Within HSEsol, cubic pyrochlore Ta2Pb2O7 is found to have a calculated band gap of 2.50 eV.
Within rev-vdW-DF2, Ge2Sc2Te5 in P-3m1 is found to have a calculated band gap of 0.65 eV.
HfSi3O8 in P3m1 was studied in LDA (remark: doubtful: it includes the strain energy of another functional's geometry), where its E_f equals -3.07 eV per atom.
SnZrSe4 in Cmmm was studied in revTPSS (remark: doubtful: it includes the strain energy of another functional's geometry), where its E_f equals -0.74 eV per atom.
Within PBEsol, ScLaSi2O7 in C2 (at the lattice parameters of LuScSi2O7) is found to have a calculated band gap of 4.86 eV.
Within rev-vdW-DF2, MoO3 in Cmcm (uniaxially strained by -2.4% along [001]) (remark: doubtful: the gap is so narrow that the bands may be crossed or inverted) is found to have a calculated Eg^dir of 0.899 eV. Experimentally, MoO3 (orthorhombic alpha-MoO3, Pnma) has a smallest direct gap of 3.2 eV (nanostructure, diffuse reflectance spectroscopy).
InGaPAs in Pm (+1.2% biaxial strain in the (100) plane) was studied in LDA, where its V/N equals 23.6 Å³/atom.
Within GFN1-xTB (tight binding), NiCoSi4 in R-3m ((10-10) biaxial strain, ε = +0.5%) is found to have a total energy per atom referenced to zero strain of 0.372 meV/atom and a mean in-plane stress (negative in compression) of 0.745 GPa.
Within GFN1-xTB (tight binding), wurtzite GaAs ((0001) biaxial strain, ε = -1.2%) is found to have a lowest zone-center optical phonon frequency (negative if imaginary) of 45.82 cm^-1.
PbZnPdRu in P4mm ((001) biaxial strain, ε = +1.6%) was studied in PBEsol, where its lowest zone-center optical phonon frequency (negative if imaginary) equals 82.03 cm^-1.
Within MACE-MPA-0 (machine-learned potential), KRbSb2O6 in P4/mmm is found to have a lowest zone-center optical phonon frequency (negative if imaginary) of 121.7 cm^-1.
Within r2SCAN+rVV10, Ti2ZrBa3O9 in P-3m1 (remark: doubtful: it includes the strain energy of another functional's geometry) is found to have an E_f of -3.55 eV per atom.